Calculated properties

Cu2Ga2Te3Se (C2, No. 5) was studied in r2SCAN's bands fitted to HSE06's (with spin-orbit coupling), where its E_g used (HSE06+SOC) equals 1.18 eV.
Within PBE0, Ca2Hf3O8 (C2/m, No. 12) is found to have a total (electronic + ionic) dielectric constant of 14.0.
Within r2SCAN, Hf8C5(01-15) surface (R-3m, No. 166) is found to have a specific surface energy of 2.50 J m-2.
Within derived from AMSET without the carriers' screening of phonons (r2SCAN's bands fitted to HSE06's, with spin-orbit coupling), and from the phonons' Boltzmann equation (r2SCAN), K2Mg3SiP4 (Ibam, No. 72) (temperature: 300) is found to have a maximum p-type thermoelectric figure of merit at 900 K (κ_L scaled from 300 K) of 0.437.
Y3Ga5O12 (Ia-3d) was studied in r2SCAN, where its volume per atom equals 11.6 Å³ per atom. As measured, it has a volume of 11.55 Å³/atom (diffraction).
Within r2SCAN, with independent particles, AuCd3 (Pm-3m) is found to have a film k at 193 nm of 1.32, an optical constant n of the film at a wavelength of 193 nm of 0.66 and a layer thickness d (OD = 3, λ = 193 nm) of 88 nm.
CuInAl4S8 (R3m) was studied in r2SCAN, where its density ρ equals 3.48 g/cm³, its energy relative to competing phases equals 29 meV/atom and its cohesive energy of the solid equals 4.22 eV atom⁻¹.
GeSeS (I212121, No. 24) was studied in HSE06, where its volume per atom equals 26.7 Å³ per atom.
Within r2SCAN, KInW2O8 (P-3m1) is found to have a density ρ of 5.05 g/cm³, an energy relative to competing phases of 34 meV/atom and a cohesive energy of the solid of 5.74 eV atom⁻¹.
Within r2SCAN, Ir5Pt4(110) surface (I4/mmm, No. 139) is found to have a specific surface energy of 2.22 J m-2.
Within r2SCAN, Ce2Co3Ga5 (Ibam, No. 72) is found to have a volume per atom of 17.0 Å³ per atom.
Mn2Fe3(311) surface (C2/c, No. 15) was studied in r2SCAN, where its specific surface energy equals 1.81 J m-2.